Computed values

HSE06@PBE run on orthorhombic HgSe2Te2Zn3 (Pmm2, no. 25), -0.5% biaxial strain in the (001) plane finished: calculated bandgap energy = 1.08 eV
GFN1-xTB (tight binding) run on hexagonal C3Si (P-6m2, no. 187) finished: calculated bandgap energy = 0.00 eV
DFT-LDA run on trigonal Ga2InO6Sc (P-3m1, no. 164) finished: calculated bandgap energy = 2.05 eV
PBE0 run on hexagonal AlB3N4 (P-6m2, no. 187) finished: calculated bandgap energy = 4.46 eV
HSE06@PBE run on trigonal S7SeW4 (P3m1, no. 156), -0.5% biaxial strain in the (0001) plane finished: calculated bandgap energy = 1.22 eV
PW91 run on AgGaSSe, free-standing 2D crystal, on the lattice of InGaSSe finished: calculated bandgap energy = 0.00 eV
HSE06@PBE run on orthorhombic zinc silicon nitride (Pna21, no. 33) finished: calculated bandgap energy = 4.87 eV
GW (G0W0 from PBE) run on hexagonal Ga2SeTe (P-6m2, no. 187), -2.4% uniaxial strain along [11-20] finished: calculated bandgap energy = 1.09 eV [observed: GaTe0.5Se0.5 (alloy, monoclinic, C2/m): band gap 1.8 eV (nanostructure, photoluminescence)]
RPBE run on β-cobalt monoaluminide, +1% uniaxial strain along [111] finished: calculated bandgap energy = 0.00 eV [observed: unstrained CoAl (Pm-3m): band gap 0 eV (metallic, no gap)]
r2SCAN+rVV10 run on hexagonal GST225 finished: calculated bandgap energy = 0.36 eV [observed: optical gap 0.5 eV (hexagonal)]
DFT (PBE) run on trigonal AlAs2GaN4 (P3m1, no. 156) (remark: doubtful: the gap is so narrow that the bands may be crossed or inverted) finished: calculated bandgap energy = 0.10 eV
HSE06@PBE run on PbCd5Se6 (P3m1) finished: calculated bandgap energy = 1.38 eV
DFT (PBE) run on orthorhombic O6Si2Sn (C222, no. 21), at 12 GPa finished: calculated bandgap energy = 2.31 eV
WC run on C (carbon), free-standing 2D crystal, -1% uniaxial strain in its plane, at right angles to a shortest lattice vector finished: calculated bandgap energy = 0.00 eV
HSE03 run on Sc2O3 (R-3c), -1% uniaxial strain along [1-100] finished: calculated bandgap energy = 5.80 eV [observed: unstrained Sc2O3 (cubic, Ia-3): band gap 6.0 eV]
DFT (PBEsol) run on hexagonal Ag3Cu3Sn2 (P-6m2, no. 187) finished: calculated bandgap energy = 0.00 eV
LAK run on trigonal MoReSe8W2 (P3m1, no. 156), -2.25% biaxial strain in the (10-10) plane finished: calculated bandgap energy = 0.00 eV
HSE06 hybrid DFT run on SrAl2HfO6 (P4/mmm) finished: calculated bandgap energy = 3.61 eV
revPBE run on tetragonal AlLa2O6Sc (I4/m, no. 87), +1.6% biaxial strain in the (001) plane, other dimensions held finished: calculated bandgap energy = 3.73 eV
GW (G0W0 from PBE) run on InCl (Pm-3m) finished: calculated bandgap energy = 2.14 eV
DFT (PBEsol) run on tetragonal Na5NiO2S (P4/mmm, no. 123), -2% biaxial strain in the (100) plane finished: calculated bandgap energy = 0.00 eV
HSE06@PBE run on hexagonal AlBiO3 (P63/mmc, no. 194) finished: calculated bandgap energy = 2.49 eV
PBE+SOC run on rhombohedral GeSi (R-3m, no. 166), -1% biaxial strain in the (0001) plane finished: calculated bandgap energy = 0.30 eV [observed: Si0.5Ge0.5 (alloy, amorphous): optical gap 1.43 eV (film, hydrogenated a-Si,Ge:H, about 50 at.% Ge, magnetron sputtered, Tauc plot)]
optB88-vdW run on rhombohedral CoFeSi4 (R-3m, no. 166), at 10 GPa finished: calculated bandgap energy = 0.00 eV